BaNi2Si [R-3m, rhombohedral] by DFT-LDA → calculated energy band gap 0.00 eV
CdSnPAs [I212121] by N12 → formation enthalpy -0.09 eV atom⁻¹
Pb4SSeTe2 [Pmm2] by DFT-LDA → formation enthalpy -0.45 eV atom⁻¹
LaScNi2Ga2 [P-3m1, trigonal], at the lattice parameters of LaScNi2Sn2 by r2SCAN meta-GGA (remark: doubtful: a control may not isolate what it is meant to, or may not be quite as described) → DOS within ~0.2 eV of EF 0.627 states/eV per atom, polarization-averaged intraband plasma energy 2.799 eV, unscreened plasma energy in the basal plane 2.703 eV, intraband plasma energy for polarisation parallel to the c axis 2.981 eV, ⟨ρλ⟩ (orientational average) 24.95 10⁻¹⁶ Ω m², product of resistivity and electron mean free path in the ab plane 28.57 10⁻¹⁶ Ω m²
Nb4Ni [Fmmm], at 4 GPa by r2SCAN meta-GGA → wavenumber of the lowest-lying optical phonon at the Brillouin zone centre (negative if imaginary) 77.86 cm-1
YCu2Si [P6_3/mmc, hexagonal] by r2SCAN meta-GGA → electrical resistivity at 300 K 26.1 μΩ·cm
Sr2ZnCdO2S2 [Cm] by HSE06 hybrid DFT → electron effective mass 0.29 m0
Ga4S4TeSe [Imm2, orthorhombic], at the lattice parameters of Al4S4TeSe by HSE06 hybrid DFT → calculated energy band gap 3.04 eV
Y6Zn3AlGa2 [Immm, orthorhombic], +2.4% strain applied along the [001] axis by HISS → calculated energy band gap 0.00 eV
Ba2SbBr [R-3m] by DFT (PBEsol) → bulk modulus 23 GPa
Ba2ZrGeO6 [P4/mmm, tetragonal] by r2SCAN meta-GGA → electron effective mass 0.33 m0
Zn2GaPN4 [I-4, tetragonal] by AM05 → formation enthalpy -0.61 eV atom⁻¹
Ca4Zn [I4/m] by HSEsol → DOS within ~0.2 eV of EF 0.899 states/eV per atom
LuSnSbTe4 [R3m] by r2SCAN+rVV10 → formation enthalpy -0.66 eV atom⁻¹
LiLa2AuO2Se2 [P-4m2, tetragonal], +2.4% biaxial strain in (001), no Poisson relaxation by revPBE0 → calculated direct band gap 2.749 eV
AgAs3 [R-3m] by optB88-vdW → DOS within ~0.2 eV of EF 0.530 states/eV per atom, ⟨vF⟩ 8.342 10⁵ m/s
CaAl2O4 [P2_1/m, monoclinic] by DD-r2SCANH → calculated energy band gap 8.70 eV
ZnS [R3m], +3% biaxial strain in the (0001) plane by PET-OMAD-S (machine-learned potential) → cell volume per atom 20.0 Å³/atom; vs experiment: unstrained ZnS (10-layer polytype, P63mc): volume 19.76 Å³/atom (diffraction)
BaSr2Al4O9 [R-3m, rhombohedral] by MACE-MPA-0+D3(BJ) (machine-learned potential) → formation enthalpy -3.09 eV atom⁻¹
Ga3AlP4 [Pmm2, orthorhombic], at the lattice parameters of Ga3AlAs4 by HSE06 hybrid DFT → calculated energy band gap 2.07 eV
ZrSSe [P-3m1, trigonal], at the lattice parameters of PtSSe by vdW-DF3-opt2 → calculated energy band gap 0.00 eV; vs experiment: ZrSSe (P-3m1): band gap 1.46 eV (single crystal, n-type, approximate)
Zn3Ag [Cmmm, orthorhombic] by r2SCAN+SOC → cell volume per atom 14.9 Å³/atom
Lu2HfN3 [P-3m1] by r2SCAN meta-GGA → lattice constant a 3.282 angstrom, unit-cell parameter c 8.087 angstrom, ρ_calc 12.56 g cm⁻³, mean NN distance 2.301 angstrom, mean interatomic distance between hafnium and its 6 nearest neighbouring atoms 2.271 angstrom
TaVSi2 [P2/m, monoclinic] by DFT (PBEsol) → wavenumber of the lowest-lying optical phonon at the Brillouin zone centre (negative if imaginary) -85.73 cm-1
Hf3TiRh4P4 [P-43m] by r2SCAN meta-GGA → wavenumber of the lowest-lying optical phonon at the Brillouin zone centre (negative if imaginary) 110.9 cm-1
GaAl3N3As [P3m1, trigonal] by BEEF-vdW (remark: without LO-TO splitting) → ω_max(Γ) 698 cm-1
HfPt [P4/nmm, tetragonal] by DFT (PBEsol) → cell volume per atom 18.4 Å³/atom; vs experiment: HfPt (Pm-3m): volume 16.85 Å³/atom (diffraction)
CaMg2Sb2 [P-3m1, trigonal], +1% strain applied along the [11-20] axis by r2SCAN meta-GGA (remark: without LO-TO splitting) → ω_max(Γ) 251 cm-1
Ba2NF [R-3m, rhombohedral], P = 8 GPa by r2SCAN meta-GGA → cell volume per atom 20.4 Å³/atom
YZr2Ni [P4mm, tetragonal] by r2SCAN meta-GGA → electrical resistivity at 300 K 46.0 μΩ·cm
SeP2O6F2 [P-3, trigonal] by rVV10 → bulk modulus 29 GPa
HfMoS4 [C2/c, monoclinic] by rVV10 → cell volume per atom 20.5 Å³/atom